Yb2Tl (Pnma): calculated and measured properties

Volume: expt.: 31.13 Å³/atom (diffraction) | calculated: r2SCAN meta-GGA 29.39 Å³/atom